Compound, Symmetry, Case, Method, Result, observed
triclinic YMoN2, No. 2, temperature: 300, r²SCAN, lattice thermal conductivity along c at 300 K by the Boltzmann equation in r2SCAN 15.42 W/(m K), -
orthorhombic strontium metaniobate, No. 62, -, HSE, volume 13.1 Å³/atom, SrNb2O6 (P21/c): volume = 13.18 Å³/atom (diffraction)
monoclinic Mg2GaSbN4, No. 7, -, TASK, calculated excess of the least direct gap over the band gap in TASK 0.00 eV, -
trigonal lithium strontium orthosilicate, No. 152, -, "AMSET without the carriers' screening of phonons (r2SCAN's bands fitted to HSE06's, with spin-orbit coupling)", mobility of holes at 900 K by AMSET 0.0 cm²/(V s); peak power factor with holes at 900 K by AMSET 0.7 μW/(cm K²); Seebeck coefficient with 10¹⁹ holes per cm³ at 900 K by AMSET 659 μV/K; peak figure of merit with holes at 900 K for an assumed lattice 0.07; mobility of holes at 900 K by AMSET along the second-best axis 0.0 cm²/(V s); rate at which polar phonons scatter holes in the pure crystal at 900 K 1071.7 per ps, -